Computed values

At the CHGNet 0.3.0 (machine-learned potential) level, cubic GeSe shows a shear modulus (Hill average) of 14.69 GPa, a Young's modulus (Hill average) of 39.61 GPa, an elastic constant C11 of 118.7 GPa, an elastic constant C12 of 5.97 GPa, an elastic constant C44 of 3.10 GPa and a Poisson's ratio (Hill average) of 0.348.
At the DFT-LDA level, CeLaTa<sub>2</sub>Te<sub>2</sub> (P4mm) shows a density of states within about 0.2 eV of the Fermi level of 1.626 states/eV per atom.
At the r²SCANh level, ordered W<sub>0.5</sub>Mo<sub>0.5</sub>Se<sub>2</sub> (P-6m2) (biaxially strained by -1.2% in the (0001) plane) shows a computed band gap of 1.38 eV. In experiments on W0.5Mo0.5Se2 (monolayer, P63/mmc), the optical gap is 1.65 eV (monolayer, 12 K, photoluminescence).
According to DFT (PBE), BiO<sub>6</sub>Pb<sub>2</sub>Ta (C2/m) has a hole mass (harmonic mean over directions) of 0.480 m_e.
According to PBE+D3, MgZnO2 (Cmmm) (-0.8% biaxial strain in the (001) plane) has an energy relative to the unstrained cell of 0.636 meV/atom and a mean in-plane stress, positive in tension of -0.946 GPa.
According to DFT (PBE), FeIrMn<sub>6</sub>N<sub>2</sub> (Fm-3m) has a lattice constant a of 7.486 Å, a density of 9.591 g/cm³, a mean distance to the nearest neighbour of 2.026 Å, a shortest distance from Mn to its first shell of neighbours of 1.871 Å and a longest distance from Mn to its first shell of neighbours of 1.871 Å.
According to SevenNet-l3i5 (machine-learned potential), GeIrNi<sub>3</sub>Si<sub>3</sub> (Pm) has a lowest optical phonon at the zone centre (negative if imaginary) of 111.1 cm⁻¹.
According to DFT (PBE), MnFe3 (P4/mmm) has a volume of 11.3 Å³ per atom.
According to PBE+D3(BJ), ordered W<sub>0.25</sub>Mo<sub>0.75</sub>S<sub>0.75</sub>Se<sub>1.25</sub> (P3m1) (biaxially strained by +3% in the (0001) plane) has a lattice constant a of 3.326 Å, a lattice constant c of 24.70 Å, a density of 6.754 g/cm³, a mean distance to the nearest neighbour of 2.489 Å, a shortest distance from Se to its first shell of neighbours of 2.536 Å and a longest distance from Se to its first shell of neighbours of 2.554 Å.
According to PET-MAD-S 1.6+D3(BJ) (machine-learned potential), ordered Sn<sub>0.25</sub>Si<sub>0.25</sub>Ge<sub>0.5</sub> (P3m1) (remark: without LO-TO splitting) has a highest zone-center phonon frequency of 390 cm⁻¹.
According to MACE-MPA-0 (machine-learned potential), CaO<sub>6</sub>PbSrTi (I-4) (biaxially strained by -2.25% in the (001) plane) has an energy relative to the unstrained cell of 10.03 meV/atom and a mean in-plane stress, positive in tension of -5.546 GPa.
According to DFT (PBE), ordered CdSn<sub>0.5</sub>Ge<sub>0.5</sub>O<sub>3</sub> (R3) (biaxially strained by +1% in the (0001) plane) has a lattice constant a of 5.538 Å, a lattice constant c of 13.54 Å, a density of 7.093 g/cm³, a mean distance to the nearest neighbour of 2.023 Å, a shortest distance from Ge to its first shell of neighbours of 1.933 Å and a longest distance from Ge to its first shell of neighbours of 1.976 Å.
According to vdW-DF-C09, LuO<sub>6</sub>ScTi<sub>2</sub> (P-3m1) (+2.4% biaxial strain parallel to (10-10), zero out-of-plane strain) has a density of states within about 0.2 eV of the Fermi level of 0.475 states/eV per atom, a spin polarisation near the Fermi level of 57.96 % and a largest spin moment on one atom of 0.503 μB.
At the r2SCAN meta-GGA level, InCuGa2O4 (P-6m2) shows a volume of 11.8 Å³ per atom.
At the MACE-MPA-0 (machine-learned potential) level, bcc Ta shows a volume of 18.3 Å³ per atom. In experiments on it, the volume is 18.06 Å³/atom (diffraction).
According to LAK, ordered Sn<sub>0.375</sub>Si<sub>0.625</sub> (Pm) has a computed smallest direct gap of 0.847 eV.